Ba3MnIrO6 (R-3c)
functional: PBE+U
magnetization M: 0.36 μB/atom

ordered In0.5Ga0.5Se, atomically thin sheet
functional: LDA
remark: doubtful
electron affinity (EA): 4.81 eV

RbCuMnN2 (P-4m2)
functional: PBEsol
D(E) averaged from about 0.2 eV below to about 0.2 eV above E_F: 0.419 states/eV per atom
DOS spin polarization near E_F: 79.88 %
maximum spin magnetic moment on a single atom: 2.782 μB

Au3Ag2Sn (C2/m), -0.5% biaxial strain in the (001) plane
functional: PBE
D(E) averaged from about 0.2 eV below to about 0.2 eV above E_F: 0.230 states/eV per atom

ordered Si0.625Ge0.375 (P-43m), uniaxially strained by -0.75% along [110]
functional: r²SCANh
theoretical E_gap: 1.06 eV

TiS2 (P63/mmc)
functional: r²SCAN+rVV10
remark: doubtful: it includes the strain energy of another functional's geometry
ΔE (vs. Fd-3m phase): 157.0 meV/atom

A15 V3Si
functional: LDA
D(E) averaged from about 0.2 eV below to about 0.2 eV above E_F: 1.519 states/eV per atom

MnAuAl4 (I422), uniaxially strained by -0.75% along [001]
functional: MACE-MPA-0 (machine-learned potential)
mean atomic volume: 16.1 Å3/atom

MgZn2O3 (P3m1)
functional: PBEsol
formation enthalpy: -1.89 eV/atom

NiFe (R-3m)
functional: PBE
a: 2.512 Å
length of lattice vector c: 12.40 Å
crystal density: 8.416 g/cc
mean nearest-neighbour distance: 2.512 Å
shortest Ni–X distance (X any atom): 2.512 Å
experimental value: NiFe (tetrataenite, P4/mmm): density = 8.28 g/cm³

Li4Ru3NiO8 (R-3m)
functional: PET-OMat-S (machine-learned potential)
remark: without LO-TO splitting
highest phonon wavenumber at q = 0 (without LO–TO splitting): 546 1/cm

rock-salt SnTe (Fm-3m)
functional: WC
mean atomic volume: 31.1 Å3/atom
experimental value: volume = 31.55 Å³/atom (diffraction)

NaMg14Nb (P-6m2)
functional: PBEsol
mean atomic volume: 22.1 Å3/atom

ordered Hf0.25Zr0.25Ti0.5Si (Pm), biaxially strained by +2.4% in the (001) plane
functional: PBE
mean atomic volume: 16.8 Å3/atom

B4N3As (P-6m2)
functional: PBE+D3(BJ)
orientationally averaged effective hole mass (harmonic average): 0.084 m_0

CdAg2Sn (Fm-3m)
functional: PBEsol
remark: doubtful: the cell is unstable against strain in DFT
elastic constant C11: 71.11 GPa
elastic constant C12: 87.27 GPa
elastic constant C44: 9.59 GPa

PbBi2TiO6 (R3)
functional: LDA
formation enthalpy: -2.01 eV/atom

ZrMoN2 (P-3m1), biaxially strained by +2% in the (11-20) plane
functional: LDA
mean atomic volume: 10.9 Å3/atom

15R-SiC
functional: PBE+D3(BJ)
theoretical E_gap: 2.14 eV
experimental value: band gap = 2.9 eV (15R, 300 K)

ordered Mg0.5Cd0.5SnO2 (Amm2)
functional: HSE06
theoretical min. direct gap: 1.453 eV

LaTiBiO6 (P312)
functional: PBE
electron band mass: 0.61 m_0

InAl5N6 (P3m1)
functional: PBEsol
mean atomic volume: 11.2 Å3/atom

TiAgAl2 (P4/mmm), under an applied pressure of 3 GPa
functional: SevenNet-0 (machine-learned potential)
mean atomic volume: 16.1 Å3/atom

Sc2Zr2O7 (Fd-3m)
functional: r²SCAN0
theoretical min. direct gap: 4.317 eV

TiNb3Co4 (P4/mmm), biaxially strained by -1% in the (001) plane
functional: PW91
magnetization M: 0.76 μB/atom

IrCoSi4 (P4/mmm)
functional: r2SCAN
formation enthalpy: -0.46 eV/atom

wurtzite InN (P63mc)
functional: PBE
formation enthalpy: 0.10 eV/atom
experimental value: formation enthalpy = -4.6 kcal/mol (wurtzite, 298 K)

LiTi3O4 (Cmmm)
functional: SevenNet-0 (machine-learned potential)
mean atomic volume: 9.3 Å3/atom

InAlN2 (P3m1)
functional: PET-OMAD-S (machine-learned potential)
mean atomic volume: 12.9 Å3/atom

MoPBr (P-6m2), under an applied pressure of 3 GPa
functional: PBE+D3(BJ)
theoretical E_gap: 0.00 eV

Cs2SnBr3I3 (Fmm2), +1.5% shear strain between [001] and [010]
functional: HSE06@PBE
theoretical E_gap: 1.07 eV
experimental value: unstrained Cs2SnBr3I3 (cubic, Fm-3m): band gap = 1.43 eV

HfZr3O8 (C2/c)
functional: PBE
remark: doubtful
orientationally averaged effective hole mass (harmonic average): 1.737 m_0